DFT results

PBEsol predicts that AlBN2 in R3m (-2% biaxial strain in the (0001) plane) has an E_strained − E_unstrained of 12.71 meV atom⁻¹ and an average in-plane stress (σxx + σyy)/2 (tensile > 0) of -12.64 GPa. LDA gives Li2AuSb in F-43m a volume per atom of 16.9 Å^3/atom. Measurements on Li2AuSb (F-43m) find a volume of 16.71 Å³/atom (diffraction). PET-MAD-S 1.6 (machine-learned potential) gives Li5TaO5 in C2/m (+1.5% strain applied along the [100] axis) an E_strained − E_unstrained of 1.043 meV atom⁻¹ and a uniaxial stress σ (positive in tension) of 2.288 GPa. PBEsol gives K5PS4Cl2 in Amm2 (in the unit cell of Ag5PS4Cl2) (remark: without LO-TO splitting) a highest-frequency Γ mode without LO–TO splitting of 647 cm^-1. revPBE predicts that ordered Sn0.2Si0.8C in R3m ((0001) plane strained biaxially by +1%) has a computed lowest direct bandgap of 2.807 eV. LDA gives B82 Ni2In an average DOS within approximately ±0.2 eV of the Fermi level of 0.687 states/eV per atom. PBEsol predicts that ordered Mg0.8Zn0.2O in R-3m has an electron band mass of 0.35 m0. PBE predicts that ordered Zr0.5Ti0.5O2 in Pmn2_1 ((001) plane strained biaxially by -1%) has a volume per atom of 11.8 Å^3/atom. r²SCAN gives InGaAlP3 in Imm2 ((001) plane strained biaxially by +2%) an electron band mass of 0.23 m0. LDA gives tetragonal BiOBr ((001) plane strained biaxially by +1.6%) a computed E_gap of 1.90 eV. Experiment gives unstrained BiOBr (P4/nmm) a band gap of 2.75 eV (indirect). PBE gives HfSiO4 in F-43m (+1% biaxial strain in the (001) plane) (remark: without LO-TO splitting) a highest-frequency Γ mode without LO–TO splitting of 1048 cm^-1. In the lab, unstrained HfSiO4 (I41/amd) shows a highest zone-centre phonon of 1018 cm⁻¹ (Raman spectroscopy). LDA gives SnGeSe2 in Pmn21 (-2.25% biaxial strain in the (010) plane, other dimensions held) an E_strained − E_unstrained of 9.070 meV atom⁻¹ and an average in-plane stress (σxx + σyy)/2 (tensile > 0) of -2.777 GPa. SevenNet-0 (machine-learned potential) predicts that SnSSe in R3m (-1.6% strain applied along the [1-100] axis) has an E_strained − E_unstrained of 0.801 meV atom⁻¹ and a uniaxial stress σ (positive in tension) of -0.619 GPa. PBE predicts that TiMoAl6 in P4/mmm (-1% strain applied along the [001] axis) has an average transverse strain of 0.167 %. PBE+D4 gives MgHgAl4O8 in F-43m a computed E_gap of 2.50 eV. r²SCAN predicts that diamond cubic Si in Fd-3m has a volume per atom of 20.1 Å^3/atom. As measured, it has a volume of 20.02 Å³/atom (diffraction). r²SCAN gives ZnSnP2 in I-42d (in the unit cell of ZnGeP2) an electron band mass of 0.33 m0. PBEsol predicts that In3Ga4AlP8 in Pm has a computed E_gap of 0.93 eV. GFN1-xTB (tight binding) predicts that ordered Ge0.125Si0.875 in Pm (uniaxially strained by +2.4% along [001], zero transverse strain) has a computed E_gap of 0.22 eV. HSE06@PBE gives Sn2F3I in Cmcm a computed lowest direct bandgap of 3.195 eV. r²SCAN+rVV10 gives PtSeTe in P3m1 (P3m1 atomic arrangement with 75% mixed pairs) (remark: doubtful: it includes the strain energy of another functional's geometry) an enthalpy of formation of -0.42 eV per atom. PW91 predicts that Sc2V in P-6m2 has a volume per atom of 20.1 Å^3/atom. PBE gives RbBiO3 in Pm-3m a volume per atom of 16.7 Å^3/atom. PBE gives CoNi3B2 in Fmm2 (-3% strain applied along the [001] axis) an average DOS within approximately ±0.2 eV of the Fermi level of 0.686 states/eV per atom, a spin polarization near EF of -15.16 %, a maximum spin magnetic moment on a single atom of 0.710 μ_B, an E_strained − E_unstrained of 9.047 meV atom⁻¹ and a uniaxial stress σ (positive in tension) of -11.44 GPa.